{"compound": "monoclinic NbYCa2O6", "space_group": "P2_1/c", "method": "hybrid DFT (HSE06)", "computed min. direct gap [eV]": 5.11, "computed SOC-corrected band gap [eV]": 5.03}
{"compound": "half-Heusler RhThSb", "method": "HSE06+D3", "computed min. direct gap [eV]": 1.71, "crystallographic density Dx [g/cc]": 10.66, "formation energy ΔEcp relative to the most competing phases [meV/atom]": -109}
{"compound": "α-hafnium nitride bromide", "method": "hybrid DFT (HSE06)", "computed min. direct gap [eV]": 3.23}
{"compound": "K4BeBi2", "space_group": "R-3m", "method": "hybrid DFT (HSE06)", "computed min. direct gap [eV]": 1.11}
{"compound": "cubic YKCs2I6", "space_group": "Fm-3m", "method": "hybrid DFT (HSE06)", "computed min. direct gap [eV]": 4.30}
{"compound": "rhombohedral NaSbS2 (sodium antimony disulfide)", "space_group": "R-3m", "method": "hybrid DFT (HSE06)", "computed min. direct gap [eV]": 1.74, "measured": "NaSbS2 (alloy, Fm-3m): smallest direct gap = 2.0 eV (film, optical absorption)"}
{"compound": "rhombohedral NaSbSe2", "space_group": "R-3m", "method": "hybrid DFT (HSE06)", "computed min. direct gap [eV]": 1.38, "measured": "NaSbSe2 (Fm-3m): band gap = 1.3 eV (298 K, approximate)"}
{"compound": "Tl3GaF6", "space_group": "Fm-3m", "method": "hybrid DFT (HSE06)", "computed min. direct gap [eV]": 4.25}